Simulation summary

Task: estimate the G0W0@r2SCAN result for SbSeI [Pnma] (on the r2SCAN+rVV10 structure).
Answer: computed band-gap energy 2.19 eV
When it is measured, the band gap is 1.7 eV (single crystal, indirect).

Task: estimate the HSEsol result for rutile MgF2 [P42/mnm].
Answer: unit-cell parameter a 4.595 Å and c-axis lattice parameter 3.034 Å
In the lab, it shows a = 4.623, c = 3.052 Å (rutile, single crystal, 298 K, single-crystal X-ray diffraction).

Task: estimate the r2SCAN+rVV10 result for D019 Mg₃Cd.
Answer: volume 21.2 Å³ per atom

Q: What does BLYP give for Na₂Zn₃(SeO₃)₄ [C2/c, monoclinic]?
A: The volume is 16.1 Å³ per atom.
Measurements on it find a volume of 14.16 Å³/atom (293 K, diffraction).

Task: estimate the LDA result for delta-aluminum oxyhydroxide [Pmn2₁, orthorhombic].
Answer: volume 6.8 Å³ per atom
Experimentally, it has a volume of 7.05 Å³/atom (diffraction).

Q: What does LAK give for tetragonal perovskite barium titanate?
A: The volume is 13.4 Å³ per atom.
As measured, it has a volume of 12.86 Å³/atom (diffraction).

Task: estimate the G0W0 and the Bethe-Salpeter equation, for the lowest exciton, which may be dark or indirect result for scheelite-type strontium tungstate (structure relaxed at the r²SCAN level).
Answer: computed optical (excitonic) gap 5.20 eV

Task: estimate the revPBE result for BaIn2O4 [P21/c].
Answer: unit-cell parameter a 10.644 Å, lattice constant b 5.958 Å, c-axis lattice parameter 14.792 Å and crystallographic angle β 110.34 °

Task: estimate the r²SCAN result for CaZn₂N₂ [P3̄m1, trigonal].
Answer: volume 12.3 Å³ per atom

Q: What does r²SCAN give for Rh₂TiSn [I4/mmm, tetragonal]?
A: The volume is 15.5 Å³ per atom.

Q: What does BEEF-vdW give for KPb2Cl5 [P21/c]?
A: The effective isotropic shear modulus μ is 8.97 GPa, the polycrystalline Young's modulus E is 22.0 GPa, the effective isotropic Poisson ratio is 0.225, the elastic constant C11 is 30.6 GPa, the elastic constant C12 is 7.0 GPa and the elastic constant C13 is 13.3 GPa.
When it is measured, the shear modulus is 11 GPa (monoclinic, G44 component) and the Young's modulus is 24.9 GPa (single crystal, E2, along axis 2, approximate).

Task: estimate the SCAN result for B1 lithium bromide.
Answer: effective isotropic shear modulus μ 20.0 GPa, polycrystalline Young's modulus E 48.9 GPa, effective isotropic Poisson ratio 0.221, elastic constant C11 52.3 GPa, elastic constant C12 17.7 GPa and elastic constant C13 17.7 GPa
In experiments on it, the shear modulus is 15.02 GPa (NaCl structure, polycrystal, 298 K, Voigt-Reuss-Hill average of single-crystal constants, from single-crystal elastic constants), the Young's modulus is 37.67 GPa (NaCl structure, polycrystal, 298 K, Voigt-Reuss-Hill average of single-crystal constants, from single-crystal elastic constants), the Poisson's ratio is 0.267 (single crystal, 300 K), the C11 is 39.4 GPa (300 K) and the C12 is 18.7 GPa (rocksalt).

Q: What does optB86b-vdW give for Cr3Si-type V₃Ge?
A: The bulk modulus B is 194 GPa.
When it is measured, the bulk modulus is 168 GPa.

Q: What does LAK give for spinel CoCr2O4 [Fd-3m]?
A: The E_form is -2.27 eV atom⁻¹.
Experimentally, it has a formation enthalpy of -1430 kJ/mol (298 K, thermochemical tables).

Task: estimate the B3LYP result for NaCl-type holmium nitride (remark: 4f levels left out).
Answer: computed lowest direct bandgap 1.88 eV
In experiments on HoN (Fm-3m), the smallest direct gap is 1.48 eV (film, optical spectroscopy).

Task: estimate the OFR2 result for half-Heusler titanium nickel tin.
Answer: E_form -0.59 eV atom⁻¹

Q: What does PET-OMATPES (a learned potential that was trained on r2SCAN), at its own relaxed structure and not DFT's give for inverse Heusler Fe₂CoGa?
A: The E_form is -0.14 eV atom⁻¹.

Q: What does r2SCAN0 give for Lu2O3 [Ia-3]?
A: The unit-cell parameter a is 10.349 Å.
When Lu2O3 (Ia-3) is measured, a = 10.39 Å (D5_3 (bixbyite type), diffraction).

Q: What does BLYP give for matlockite-type barium fluorochloride [P4/nmm, tetragonal]?
A: The effective isotropic shear modulus μ is 16.6 GPa, the polycrystalline Young's modulus E is 43.5 GPa, the effective isotropic Poisson ratio is 0.307, the elastic constant C11 is 63.5 GPa, the elastic constant C12 is 20.3 GPa and the elastic constant C13 is 29.5 GPa.
As measured, it has a C11 of 71.9 GPa (sound velocities), a C12 of 28.2 GPa (sound velocities) and a C13 of 31.9 GPa (sound velocities).

Task: estimate the rev-vdW-DF2 result for Co₂Al₅ [P6₃/mmc, hexagonal].
Answer: longitudinal sound velocity 7.44 km/s, transverse sound velocity 4.41 km/s and Debye temperature θ_D 607 K
Experimentally, Co2Al5 (P63/mmc) has a Debye temperature of 601 K (single crystal, calorimetric, relaxation calorimetry).

Q: What does r²SCAN give for KOH [P21/c]?
A: The unit-cell parameter a is 5.609 Å, the lattice constant b is 3.967 Å, the c-axis lattice parameter is 7.843 Å and the crystallographic angle β is 110.88 °.
Experiment gives it a = 5.947 Å (77 K, neutron powder diffraction, on the paper's own axes).

Task: estimate the TASK result for Tl₂TeBr₆ [P4/mnc, tetragonal] (based on the r²SCAN-rVV10 crystal structure).
Answer: computed band-gap energy 2.71 eV
Measurements on it find an optical gap of 2.06 eV (optical).

Q: What does rev-vdW-DF2 give for hexagonal cerium(III) oxide?
A: The E_form is -3.45 eV atom⁻¹.
Experiment gives it a formation enthalpy of -1796.2 kJ/mol (298 K).

Task: estimate the HSE06+D3 result for antimony sulfobromide [Pnma, orthorhombic].
Answer: volume 25.2 Å³ per atom
Measurements on it find a volume of 26.75 Å³/atom (diffraction).